Simulation summary

* VN$_2$S$_6$ [No. 146]: HSE06+D3(BJ) calculated E$_g$ 0.0 eV
* Pb$_2$CdSnS$_4$ [No. 166]: BEEF-vdW calculated E$_g$ 0.6 eV
* CuNiSn [P42/mmc]: HSE06 calculated E$_g$ 0.0 eV
* LiLuS$_2$ [No. 166]: vdW-DF-C09 calculated E$_g$ 1.7 eV
* Mo$_2$GaC [No. 187]: TPSS calculated E$_g$ 0.0 eV; vs observed: Mo2GaC (MAX phase, P63/mmc): band gap = 0 eV (a metal, no gap)
* NaCdP [No. 129]: rSCAN calculated E$_g$ 0.6 eV
* CaCo2Si2 [I4/mmm]: HSE06 calculated E$_g$ 0.0 eV
* Si [No. 12], +3% biaxial strain parallel to (001): HSE06 calculated E$_g$ 0.6 eV; vs observed: unstrained Si (cubic, Fd-3m): band gap = 1.11 eV
* LiMgP [No. 166]: r2SCAN calculated E$_g$ 1.9 eV; vs observed: LiMgP (cubic MgAgAs type (C1b, half-Heusler), F-43m): band gap = 2.3 eV (powder, 300 K, UV-Vis diffuse reflectance)
* Cd$_6$S$_2$TeSe$_3$ [No. 8]: HSE06 calculated E$_g$ 1.2 eV
* Ca$_2$Ga$_2$Se$_5$ [No. 164]: LDA calculated E$_g$ 0.0 eV
* Rb$_2$NbSeBr$_3$Cl$_2$ [No. 42]: DD-RSH-CAM calculated E$_g$ 3.5 eV
* NaLiScMnSe$_4$ [No. 10]: LDA calculated E$_g$ 0.0 eV
* CaMg$_2$S$_3$ [No. 164]: HSE06 calculated E$_g$ 3.9 eV
* Fr$_2$Mn$_2$BrCl$_5$ [No. 38], [100] axis strained uniaxially by +1.6%: HSE06 (remark: not the ground state) calculated E$_g$ 4.3 eV
* AgGa$_3$As$_2$Se$_2$ [No. 115], -1.2% biaxial strain parallel to (110): HSE06 calculated E$_g$ 0.9 eV
* RbAlTe$_2$ [No. 15]: LC-ωPBE calculated E$_g$ 7.2 eV
* Ca$_2$RuN$_2$ [No. 139], constrained to the Ba$_2$RuN$_2$ lattice: LDA calculated E$_g$ 0.0 eV
* Ru$_2$IrNi$_2$Al$_5$ [No. 99], [100] axis strained uniaxially by -1.5%: rVV10 calculated E$_g$ 0.0 eV
* LiO [P42/mnm]: DD-RSH-CAM calculated E$_g$ 9.0 eV; vs observed: LiO (P63/mmc): optical gap = 3.0 eV (powder, 295 K, UV/Vis diffuse reflectance)
* CrVO4-type InVO$_4$, under +1.5% shear between [010] and [001]: HSE06 calculated E$_g$ 4.8 eV
* EuLaPd2Sb2 [P-3m1]: r2SCAN calculated E$_g$ 0.0 eV
* Zn$_2$SSe [No. 160], +1% biaxial strain parallel to (0001): HSE06 calculated E$_g$ 2.6 eV
* CaRh$_2$TlSn [No. 107], external pressure of 5 GPa: r2SCAN calculated E$_g$ 0.0 eV